DFT results

At the rev-vdW-DF2 level, Ti2CTe2 (I4/mmm) shows an electronic DOS in a window of about ±0.2 eV centered on the Fermi energy of 0.793 states/eV per atom.
According to EAM (force field), L12 Au3Ni (Pm-3m) has an atomic volume of 15.6 Å³ per atom.
At the PET-OMat-S (machine-learned potential) level, Al3As2Sb (P3m1) shows a C44 of 30.70 GPa, a VRH Poisson's ratio of 0.255, an empirical Vickers hardness estimate of 5.184 GPa, a polycrystalline longitudinal sound velocity of 5.242 km s⁻¹, a polycrystalline transverse sound velocity of 3.006 km s⁻¹ and an elastic Debye temperature θD of 337.0 K.
According to GGA-PBE, InGa2AlSe6 (R3) (+1.6% biaxial strain in the (0001) plane, other dimensions held) has a calculated Eg of 0.00 eV.
At the GGA-PBEsol level, TiN shows an electronic DOS in a window of about ±0.2 eV centered on the Fermi energy of 0.401 states/eV per atom, a Fermi-surface average of vF of 7.365 10⁵ m/s, a free-carrier plasma energy averaged over all directions of 7.916 eV and a ρ × λ (directional average) of 5.962 10⁻¹⁶ Ω m². When it is measured, the plasma energy is 7 eV.
According to GGA-PBE, AlB2-type MgB2 (at 6 GPa) has an electronic DOS in a window of about ±0.2 eV centered on the Fermi energy of 0.230 states/eV per atom, a Fermi-surface average of vF of 8.450 10⁵ m/s, a free-carrier plasma energy averaged over all directions of 7.192 eV, an intraband plasma frequency ωp (E ∥ ab) of 7.271 eV, a Drude ħω_p (c-axis component) of 7.032 eV and a ρ × λ (directional average) of 8.812 10⁻¹⁶ Ω m². As measured, MgB2 (P6/mmm) has a plasma energy of 6.3 eV (roughly, along c, from the spectral weight below 1.7 eV, at room temperature, by ellipsometry and reflectivity, on a single crystal). As measured, MgB2 (P6/mmm) at ambient pressure has a plasma energy of 6.3 eV (in the basal plane, 295 K, ellipsometry and reflectivity).
At the DFT-LDA level, SnSi5C6 (P3m1) shows a calculated direct band gap of 2.415 eV.
According to GGA-PBEsol, a 2D form of VSnS4 (+0.75% biaxial strain in its plane) has a net magnetization of 0.11 μB/atom.
At the r²SCAN level, CsCl-type FeRh (remark: without LO-TO splitting) shows an ω_max(Γ) of 204 cm^-1.
At the r2SCAN+D4 level, LaAlO3 (Imma) shows an average electron effective mass of 0.61 m0.
According to r²SCAN, InGaAlP3 (P3m1) has a directionally averaged hole effective mass (harmonic mean) of 0.274 m0.
At the Stillinger-Weber (force field) level, ordered CdSe0.75S0.25 (P-43m) (+0.5% biaxial strain in the (001) plane) shows an E_strained − E_unstrained of 0.414 meV per atom and an average of the two in-plane principal stresses (tension taken as positive) of 0.487 GPa.
At the DFT-LDA level, AlN shows an a-axis length of 3.094 Å, a unit-cell edge length c of 4.954 Å, a theoretical density of 3.314 g/cm³, an avg. NN distance rNN of 1.880 Å, a minimum distance from Al to its nearest neighbors of 1.880 Å and a longest Al–neighbour distance in the first coordination sphere of 1.892 Å. Experimentally, AlN (P63mc) has a = 3.111, c = 4.978 Å (wurtzite, bulk macrocrystals) and a density of 3.25 g/cm³ (hexagonal, 293 K).
At the HSE06@PBE level, ordered Ga0.5Al0.5N (R3m) (+3% biaxial strain in the (11-20) plane) shows a calculated Eg of 3.40 eV.
According to optB88-vdW, TaZn2 (Fd-3m) has a N(EF) of 0.390 states/eV per atom.
At the PET-OMat-S (machine-learned potential) level, Si7C (P-43m) shows an atomic volume of 17.5 Å³ per atom.
According to optB88-vdW, AlBN2 (Pmm2) (at 1.5 GPa) has a calculated Eg of 2.85 eV.
At the GGA-PBEsol level, Cd3ZnS3Se (Ima2) shows an atomic volume of 24.0 Å³ per atom.
According to vdW-DF-C09, Ge2N2O (Cmc21) (-1.5% uniaxial strain along [001]) has an atomic volume of 13.4 Å³ per atom. In experiments on unstrained Ge2N2O (Cmc21), the volume is 13.68 Å³/atom (diffraction).
According to GGA-PBE, Hf4W2BN (P-3m1) has a theoretical density of 14.27 g/cm³, an avg. NN distance rNN of 2.466 Å, an a-axis length of 3.143 Å, a unit-cell edge length c of 15.06 Å and an average of the 12 shortest interatomic distances from the W site of 3.056 Å.
According to DFT-LDA, Hf3NbO8 (Pmm2) (-2.25% uniaxial strain along [001]) (remark: doubtful) has an electronic DOS in a window of about ±0.4 eV centered on the Fermi energy of 0.306 states/eV per atom.
At the GLLB-SC level, ordered Sn0.5Ge0.5O (Cmc21) shows an average electron effective mass of 0.45 m0.
According to GGA-PBE, a sheet of ZrTiSe2Te2 (+0.75% biaxial strain in its plane) (remark: doubtful) has a workfunction of 4.96 eV.
According to DFT-LDA, PdBr2 (C2/c) (+1.2% shear strain between [001] and [010]) (remark: doubtful: the gap is so narrow that the bands may be inverted) has an average electron effective mass of 0.58 m0.